Benchmark for NdTa3O9 (P21/m)

Volume: expt.: 12.79 Å³/atom (diffraction) | calculated: r2SCAN meta-GGA 12.88 Å³/atom; r2SCAN+rVV10 11.95 Å³/atom; HSE06 hybrid DFT 12.88 Å³/atom